{"compound": "orthorhombic Al2W3O12", "method": "rev-vdW-DF2", "remark": "without LO-TO splitting", "ω_max(Γ) [cm-1]": 1030}
{"compound": "MgO", "space_group": "Fm-3m", "lab value": "highest zone-centre phonon 396.5 cm⁻¹ (rocksalt, single crystal, 295 K, infrared reflectance)", "method": "revPBE", "remark": "without LO-TO splitting", "ω_max(Γ) [cm-1]": 350}
{"compound": "anti-ReO3 Cu3N", "lab value": "Cu3N (cubic anti-ReO3, Pm-3m): highest zone-centre phonon 629.1 cm⁻¹ (film, FTIR reflectivity and transmissivity)", "method": "vdW-DF-cx", "remark": "without LO-TO splitting", "ω_max(Γ) [cm-1]": 665}
{"compound": "α-KHF2", "space_group": "I4/mcm", "lab value": "highest zone-centre phonon 1450 cm⁻¹ (infrared absorption between 90 and 293 K)", "method": "PET-MAD, harmonic, on a structure that the potential relaxed and DFT didn't", "remark": "without LO-TO splitting", "ω_max(Γ) [cm-1]": 1504}
{"compound": "AlTi4N3 MAX phase", "lab value": "highest zone-centre phonon 592 cm⁻¹ (300 K, Raman scattering)", "method": "vdW-DF2", "remark": "without LO-TO splitting", "ω_max(Γ) [cm-1]": 557}
{"compound": "rock-salt KBr", "lab value": "KBr (Fm-3m): highest zone-centre phonon 115 cm⁻¹ (film, far-infrared transmission)", "method": "MS2", "remark": "without LO-TO splitting", "ω_max(Γ) [cm-1]": 113}
{"compound": "TlCl", "space_group": "Pm-3m", "lab value": "zone-centre TO phonon 63.02 cm⁻¹ (CsCl type)", "method": "PET-OMat, harmonic, on a structure that the potential relaxed and DFT didn't", "remark": "too near zero to be told from an imaginary frequency; without LO-TO splitting", "ω_max(Γ) [cm-1]": 17}
{"compound": "rock-salt RbCl", "space_group": "Fm-3m, no. 225", "lab value": "RbCl (Fm-3m): highest zone-centre phonon 118 cm⁻¹ (film, far-infrared transmission)", "method": "PET-MAD, harmonic, on a structure that the potential relaxed and DFT didn't", "remark": "without LO-TO splitting", "ω_max(Γ) [cm-1]": 119}
{"compound": "tetragonal BiOBr", "method": "revTPSS", "remark": "it relaxed far from the starting structure; without LO-TO splitting", "ω_max(Γ) [cm-1]": 486}
{"compound": "CaWO4", "space_group": "I41/a", "lab value": "highest zone-centre phonon 911 cm⁻¹ (room-temperature Raman scattering)", "method": "r2SCAN+D4", "remark": "without LO-TO splitting", "ω_max(Γ) [cm-1]": 926}
{"compound": "corundum-type Cr2O3", "method": "SCAN", "remark": "without LO-TO splitting", "ω_max(Γ) [cm-1]": 690}
{"compound": "anatase TiO2", "space_group": "I41/amd, no. 141", "lab value": "highest zone-centre phonon 639 cm⁻¹ (anatase, powder, Raman)", "method": "rVV10", "remark": "without LO-TO splitting", "ω_max(Γ) [cm-1]": 609}
{"compound": "V2GeC", "space_group": "P63/mmc", "method": "GGA-PBE", "remark": "without LO-TO splitting", "ω_max(Γ) [cm-1]": 673}
{"compound": "ZnTe", "space_group": "F-43m, no. 216", "lab value": "highest zone-centre phonon 177 cm⁻¹ (zinc blende, single crystal, 300 K, off-resonance Raman)", "method": "MS2", "remark": "without LO-TO splitting", "ω_max(Γ) [cm-1]": 177}
{"compound": "hexagonal close-packed Zn", "lab value": "highest zone-centre phonon 4.57 THz (hcp, 80 K, Γ3+ mode)", "method": "HSE", "remark": "without LO-TO splitting", "ω_max(Γ) [cm-1]": 129}
{"compound": "gamma-CuBr", "lab value": "highest zone-centre phonon 138 cm⁻¹ (single crystal, 80 K, Raman)", "method": "vdW-DF2", "remark": "without LO-TO splitting", "ω_max(Γ) [cm-1]": 92}
{"compound": "huebnerite MnWO4", "lab value": "highest zone-centre phonon 885 cm⁻¹ (Raman and IR spectroscopy)", "method": "rVV10", "remark": "without LO-TO splitting", "ω_max(Γ) [cm-1]": 766}
{"compound": "rock-salt CaS", "lab value": "highest zone-centre phonon 229 cm⁻¹ (single crystal, infrared reflection)", "method": "DFT-LDA", "remark": "without LO-TO splitting", "ω_max(Γ) [cm-1]": 242}
{"compound": "ilmenite NiTiO3", "space_group": "R-3, no. 148", "lab value": "highest zone-centre phonon 705 cm⁻¹ (powder, Raman spectroscopy)", "method": "HSE", "remark": "without LO-TO splitting", "ω_max(Γ) [cm-1]": 724}
{"compound": "spinel ZnCr2O4", "lab value": "highest zone-centre phonon 684 cm⁻¹ (cubic normal spinel, powder, 300 K, Raman)", "method": "PET-OMat, harmonic, on a structure that the potential relaxed and DFT didn't", "remark": "without LO-TO splitting", "ω_max(Γ) [cm-1]": 647}
{"compound": "rock-salt EuS", "lab value": "zone-centre TO phonon 178 cm⁻¹ (300 K)", "method": "r2SCAN+rVV10", "remark": "without LO-TO splitting", "ω_max(Γ) [cm-1]": 206}
{"compound": "sylvanite (AgAuTe4)", "lab value": "highest zone-centre phonon 158 cm⁻¹ (300 K, polarized Raman)", "method": "SCAN", "remark": "without LO-TO splitting", "ω_max(Γ) [cm-1]": 176}
{"compound": "HgCl", "space_group": "I4/mmm, no. 139", "lab value": "highest zone-centre phonon 270 cm⁻¹ (A1g symmetric Hg-Cl stretch, Raman)", "method": "optB88-vdW", "remark": "without LO-TO splitting", "ω_max(Γ) [cm-1]": 254}
{"compound": "FeSb2O4", "space_group": "P42/mbc, no. 135", "lab value": "highest zone-centre phonon 709 cm⁻¹ (polarised Raman)", "method": "revPBE", "remark": "without LO-TO splitting", "ω_max(Γ) [cm-1]": 669}
{"compound": "Ca(OH)2", "space_group": "P-3m1", "lab value": "highest zone-centre phonon 3645 cm⁻¹ (brucite type, powder, infrared spectroscopy)", "method": "RPBE", "remark": "without LO-TO splitting", "ω_max(Γ) [cm-1]": 3748}
{"compound": "rhombohedral CrBr3", "lab value": "highest zone-centre phonon 278 cm⁻¹ (rhombohedral BiI3 type, single crystal, Raman spectroscopy)", "method": "HSEsol", "remark": "without LO-TO splitting", "ω_max(Γ) [cm-1]": 320}
{"compound": "AlSb", "space_group": "F-43m", "lab value": "highest zone-centre phonon 319 cm⁻¹ (infrared reststrahlen reflectivity)", "method": "revPBE", "remark": "without LO-TO splitting", "ω_max(Γ) [cm-1]": 300}
{"compound": "Ta4AlC3 MAX phase", "lab value": "highest zone-centre phonon 685 cm⁻¹ (α, highest Raman-active mode, E1g, Raman spectroscopy)", "method": "PET-OMAD, harmonic, on a structure that the potential relaxed and DFT didn't", "remark": "without LO-TO splitting", "ω_max(Γ) [cm-1]": 700}
{"compound": "wurtzite InN", "lab value": "InN (F-43m): highest zone-centre phonon 457 cm⁻¹ (film, Raman scattering)", "method": "RPBE", "remark": "without LO-TO splitting", "ω_max(Γ) [cm-1]": 525}
{"compound": "monoclinic K3YF6", "method": "BLYP", "remark": "without LO-TO splitting", "ω_max(Γ) [cm-1]": 436}
{"compound": "NdVO4", "space_group": "I41/amd", "lab value": "highest zone-centre phonon 871 cm⁻¹ (Raman)", "method": "GGA-PBEsol", "remark": "without LO-TO splitting", "ω_max(Γ) [cm-1]": 884}
{"compound": "perovskite KMgF3", "space_group": "Pm-3m, no. 221", "lab value": "highest zone-centre phonon 498 cm⁻¹ (cubic perovskite, highest of three infrared-active f1u modes, infrared absorption)", "method": "revPBE", "remark": "without LO-TO splitting", "ω_max(Γ) [cm-1]": 379}